Compound	Space group	Case	Method	Result	expt.
RbAuI3	C2/m	neutral I vacancy	r²SCAN+rVV10	M$_{tot}$(with vacancy) − M$_{tot}$(pristine) 1 Bohr magnetons	-
cubic Mg$_{2}$Sn	-	-	r2SCAN	formation energy per atom -0.26 eV per atom	formation enthalpy = -0.2645 eV/atom
monoclinic Ga$_{2}$AlAsTe$_{3}$	Cm	-	HSE06	theoretical minimum direct energy gap 0.77 eV; theoretical electronic band gap E$_{g}$ with SOC included 0.67 eV; D$_{calc}$ 5.12 g/cm³; E$_{compound}$ − E$_{competing}$ phases 33 meV/atom	-
hexagonal NaCl	P6$_{3}$/mmc	-	r2SCAN	volume 26.9 A^3/atom	NaCl (Fm-3m): volume = 22.42 Å³/atom (295 K, diffraction)
monoclinic La$_{3}$Nd$_{2}$Sn$_{4}$	P2$_{1}$/c	(011) surface plane	r²SCAN+rVV10	surface energy γ 1.07 J/m^2	-
famatinite Cu3SbS4	I-42m	-	r²SCAN0	net spin moment 0.00 μB per atom	-
trigonal AgTi$_{6}$S$_{12}$	P$\bar{3}$1m	-	r²SCAN+rVV10	volume 19.2 A^3/atom	-
Ga2SiS	I-42d	-	rev-vdW-DF2	D$_{calc}$ 3.77 g/cm³; E$_{compound}$ − E$_{competing}$ phases 58 meV/atom	-